Simulation summary

formula; space group; system; theory; remark; result; measured
Fe4SnSi3; R3; -; PBEsol; -; formation energy per atom -0.33 eV/atom; -
Y2Se2Te; I-4m2; P = 2 GPa; PBEsol; -; "cell parameter a 4.255 Å; unit-cell parameter c 17.46 Å; density ρ 4.866 g/cc; mean nearest-neighbor separation 2.752 Å; shortest Se nearest-neighbour distance 2.660 Å; distance from selenium to the furthest atom in its first coordination sphere 2.770 Å"; -
Ge3Si; P3m1; [0001]–[11-20] shear strain: +4.5%; SCAN; -; "energy relative to the unstrained structure 6.509 meV per atom; shearing stress (τ) 2.121 GPa"; -
Na2AuCuO4; Amm2; -; SevenNet-0 (machine-learned potential); -; wavenumber of the lowest-lying optical phonon at the Brillouin zone centre (negative if imaginary) 89.23 1/cm; -
Pb; Fm-3m; -; EAM (force field); -; "shear modulus (VRH average) 8.52 GPa; Hill Young's modulus E_H 24.03 GPa; elastic constant C11 49.53 GPa; elastic constant C12 42.32 GPa; elastic constant C44 14.96 GPa"; shear modulus 5.4 GPa, Young's modulus 16 GPa, C11 46.6 GPa (fcc), C12 42 GPa (cubic, single crystal, 298 K, adiabatic), C44 14.9 GPa (single crystal, 298 K, adiabatic)
SiMoO5; Amm2; -; PBE; -; electronic DOS in a window of about ±0.2 eV centered on the Fermi energy 0.188 states/eV per atom; -
SnSi6C7; R3m; (0001)-plane biaxial strain: -2%; GFN1-xTB (tight binding); -; hole effective mass (harmonic mean over directions) 1.291 m0; -
cubic perovskite potassium zinc trifluoride; -; -; HSE06; -; theoretical E_gap 6.25 eV; -
Ti2SiGe; C2/m; -; PBE; -; "electronic DOS in a window of about ±0.2 eV centered on the Fermi energy 0.532 states/eV per atom; shear modulus (VRH average) 53.91 GPa; Hill Young's modulus E_H 141.1 GPa"; -
Ba2ScTaO6; Amm2; -; PBE; -; mean atomic volume 14.5 A^3/atom; -
SnGe2O6; C2; -; GW (G0W0@PBE); -; theoretical direct band gap 4.743 eV; -
nickel monogermanide (NiGe); P63/mmc; -; RPBE; doubtful: it includes the strain energy of another functional's geometry; formation energy per atom -0.22 eV/atom; -
δ′-niobium(III) nitride; -; +1.6% [1-100] uniaxial strain; PBEsol; -; "electronic DOS in a window of about ±0.2 eV centered on the Fermi energy 0.300 states/eV per atom; mean Fermi speed 4.219 10⁵ m/s; energy relative to the unstrained structure 2.485 meV per atom; uniaxial stress (tension positive) 5.322 GPa"; -
Al2PBr; R3m; fixed Ga2PBr cell; HSE06@PBE; -; theoretical direct band gap 1.415 eV; -
BaPbTi2O6; Pmm2; -; PBEsol; -; theoretical E_gap 1.99 eV; -
MgCdZnS3; P3m1; (0001)-plane biaxial strain: +2.4%; PBEsol; -; hole effective mass (harmonic mean over directions) 0.468 m0; -
BaCaTiO4; I4mm; -; PBEsol; -; "cell parameter a 3.908 Å; unit-cell parameter c 12.69 Å; density ρ 4.958 g/cc; mean nearest-neighbor separation 2.119 Å; shortest Ba nearest-neighbour distance 2.501 Å; distance from barium to the furthest atom in its first coordination sphere 2.790 Å"; -
L10 NiCu; P4/mmm; (100)-plane biaxial strain: +3%; LDA; doubtful; electronic DOS in a window of about ±0.2 eV centered on the Fermi energy 1.093 states/eV per atom; -
Mo3Fe3AlGe; Pm; (010)-plane biaxial strain: +1.6%; PBEsol; -; "electronic DOS in a window of about ±0.2 eV centered on the Fermi energy 0.776 states/eV per atom; degree of spin polarisation around E_F -5.96 %; maximum spin magnetic moment on a single atom 2.226 μB"; -
BaH2GeO4; I-42d; P = 6 GPa; PBEsol; -; theoretical direct band gap 4.628 eV; -
Ge2SSe; -; sheet, +0.5% biaxial strain in its plane; PBE; doubtful: it relaxed to a cell whose proportions differ from the given one's by over 8%; "energy relative to the unstrained structure 0.327 meV per atom; mean in-plane stress (σ_xx + σ_yy)/2 (negative in compression) 0.246 N/m"; -
Sn2CO6; C222; -; PBEsol+D3; -; electron effective mass 0.40 m0; -
chromic iodide (CrI3); -; nanosheet; PBE; -; theoretical E_gap 1.30 eV; -
NbW3S8; -; nanosheet; PBEsol; -; work function 5.80 eV; -
manganese monoselenide (MnSe); P63/mmc; -; revPBE; "not the ground state; doubtful: it relaxed to a cell whose proportions differ from the given one's by over 8%; without LO-TO splitting"; ω_max(Γ) 220 1/cm; -
CaMgAsI; Pmm2; -; PBEsol; -; "density ρ 3.091 g/cc; mean nearest-neighbor separation 2.719 Å; cell parameter a 4.498 Å; lattice parameter b 4.709 Å; unit-cell parameter c 6.751 Å; mean distance between the magnesium site and the 2 closest atoms 2.517 Å"; -
Pb2HfZrO6; P4/mmm; P = 4 GPa; HSE06@PBE; -; theoretical E_gap 3.51 eV; -
ZrTiCl8; P2; (001)-plane biaxial strain: +0.5%; CHGNet 0.3.0+D3(BJ) (machine-learned potential); -; "energy relative to the unstrained structure 0.120 meV per atom; mean in-plane normal stress in the tension-positive convention 0.158 GPa"; -
W3MoSe6Te2; P3m1; +0.75% biaxial strain in the (0001) plane; rev-vdW-DF2; -; electron effective mass 0.56 m0; -
zinc-blende aluminium nitride; -; +0.8% [111] uniaxial strain; PW91; -; "energy relative to the unstrained structure 0.880 meV per atom; uniaxial stress (tension positive) 3.269 GPa"; -
Na3Cu5O4; Cm; -2.4% biaxial strain in the (001) plane, other dimensions held; HSEsol; -; theoretical direct band gap 2.303 eV; -
delta-molybdenum mononitride; P63mc; [0001]–[1-100] shear strain: +6.75%; PBEsol; -; theoretical E_gap 0.00 eV; unstrained MoN (P63mc): band gap 0 eV (a metal, no gap)